Compound, Symmetry, System, Method, Volume [Å³ per atom], lab value
Ni5S5O3, Cm, -, r2SCAN, 13.1, -
orthorhombic Ag2ZnSnS2Te2, Aem2, -, MACE-MPA-0 (machine-learned potential), 28.2, -
cubic CrSn12, Im-3, -, r2SCAN, 26.4, -
Ti5Mo4Al, P4/mmm, -, r2SCAN+rVV10, 15.7, -
trigonal Hf3S2Te4, P3m1, -, r2SCAN+rVV10, 27.9, -
trigonal BaVAsO6, P312, -, PBEsol, 13.8, -
orthorhombic ZnGa3, Cmmm, -, r2SCAN, 16.9, -
V2Pt6B, Fm-3m, -, PBEsol, 14.2, -
Cr7Ge, Pm-3, -1% biaxial strain in the (111) plane, PBEsol, 11.4, -
trigonal Li2MgNi3H9, P-3m1, -, PBEsol, 6.8, -
tetragonal Ru2Ir9Co, P4/mmm, under 1.5 GPa, MACE-MPA-0 (machine-learned potential), 14.1, -
orthorhombic tantalum disulfide, Fmm2, optimized from a Cmm2 structure, rVV10, 20.3, TaS2 (P63/mmc): volume 19.18 Å³/atom (diffraction)